DFT results

Task: estimate the AM05 result for a neutral Mg vacancy in MgCdZnO3 (P3m1) (24-atom cell).
Answer: net spin moment of the cell 2 μB and largest spin moment on one atom 0.487 μB

Q: What does LDA give for monoclinic ZrO2 (P21/c) (remark: doubtful: it includes the strain energy of another functional's geometry)?
A: The formation energy is -3.9 eV/atom.
Experiment gives it a formation enthalpy of -263.1 kcal/mol (monoclinic, 298 K).

Q: What does PBE give for a (001)-oriented body-centered cubic Mo surface (7.8 Å film)?
A: The work function is 4.0 eV.
In experiments on it, the work function is 4.5 eV (single crystal, (001) face, thermionic emission).

Q: What does PBEsol give for a (10-11)-oriented SnLi2N2 surface (P-3m1) (5.1 Å film)?
A: The ionization energy is 3.9 eV.

Q: What does PBEsol give for the point defect v_N⁰ (site 3 of 4) in GeSi2N4 (P2_1/m) (28-atom cell, from the pure elements) (remark: doubtful)?
A: The formation energy is 5.1 eV.

Task: estimate the PBEsol result for the point defect O_N (site 4 of 4) in Sn3N4 (P31c) (1 in 16).
Answer: substitution energy -2.5 eV

Q: What does WC give for a (11-20)-oriented hexagonal MoP surface (9.6 Å film) (remark: doubtful: it includes the strain energy of another functional's geometry)?
A: The surface energy is 2.7 J/m2.

Q: What does PBE0 give for W2ZnMgO8 (P2)?
A: The computed widest gap near the Fermi level is 5.312 eV and the computed gap between filled and empty levels is 5.312 eV.

Q: What does PBE give for a two-dimensional crystal of AlN?
A: The lattice constant a is 3.129 Å, the mean distance to the nearest neighbour is 1.807 Å, the height between the outermost atoms is 0.000 Å and the mean distance from Al to its 3 nearest neighbours is 1.807 Å.

Task: estimate the PBEsol result for a (10-10)-oriented RbCs5Cl6 surface (P-3m1) (8.4 Å film).
Answer: ionization energy 5.4 eV

Q: What does r2SCAN give for a two-dimensional crystal of Bi2Te3 (R-3m) (1 layer)?
A: The ionization energy is 5.6 eV.
When Bi2Te3 (R-3m) is measured, the ionisation energy is 5.3 eV (photoemission threshold).

Task: estimate the PBEsol result for sphalerite ZnSe.
Answer: volume 22 Å³/atom
In the lab, it shows a volume of 22.76 Å³/atom (diffraction).

Q: What does PBEsol give for GeSi3 (P1)?
A: The computed widest gap near the Fermi level is 0.448 eV and the computed gap between filled and empty levels is 0.448 eV.

Q: What does PBE+D3(BJ) give for a two-dimensional crystal of Mo2S3Se (C2/m) (2 layers)?
A: The electron affinity is 3.9 eV.

Q: What does BLYP give for a (010)-oriented TiGeO4 surface (Cmmm) (9.8 Å film)?
A: The computed smallest direct gap is 0.653 eV.

Task: estimate the r2SCAN result for In substituting for Sn (12-fold site) in La3Co4Sn13 (Pm-3n) (1 in 26) (remark: doubtful).
Answer: density of states within about 0.4 eV of the Fermi level 0.368 states/eV per atom